When Mg5S3SeTe in R3m is calculated with GGA-PBE, the formation energy is -1.26 eV per atom.
We ran GGA-PBEsol on ordered PbS0.25Se0.75 in I4/mmm and found that its formation energy is -0.58 eV per atom.
We ran r²SCAN on Ge2ZrNbO6 in Amm2 and found that its formation energy is -2.22 eV per atom.
When Ba2Ti2N3F3 in P-4m2 is calculated with PET-MAD-S 1.6+D3(BJ) (machine-learned potential), the formation energy is -2.56 eV per atom.
We ran PBEsol+D3(BJ) on In2B2PSbAs2 in C2 (remark: doubtful: it includes the strain energy of another functional's geometry) and found that its formation energy is 0.10 eV per atom.
We ran GGA-PBEsol on NiCo2Si6 in P-3m1 and found that its formation energy is -0.57 eV per atom.
When β-TiCl3 is calculated with PET-OMat-S (machine-learned potential) (remark: doubtful: it includes the strain energy of another functional's geometry), the formation energy is -1.82 eV per atom. Experimentally, TiCl3 (BiI3 type, R-3) has a formation enthalpy of -1.87 eV/atom (298 K).
When NbNiV2Si4 in Pmm2 is calculated with GGA-PBEsol, the formation energy is -0.41 eV per atom.
We ran LDA on TaMn2 in P63/mmc (remark: doubtful) and found that its formation energy is -0.27 eV per atom. Experiment gives it a formation enthalpy of -43.51 kJ/mol (C14 Laves, MgZn2-type, high-temperature direct synthesis calorimetry).
We ran PET-OMAD-S (machine-learned potential) on YAgSn in P-62m and found that its formation energy is -0.66 eV per atom.
When In3AlSb2As2 in R3m is calculated with LDA (remark: doubtful: it includes the strain energy of another functional's geometry), the formation energy is -0.12 eV per atom.
We ran LAK on Cs2AgSbI6 in Fm-3m and found that its formation energy is -1.12 eV per atom.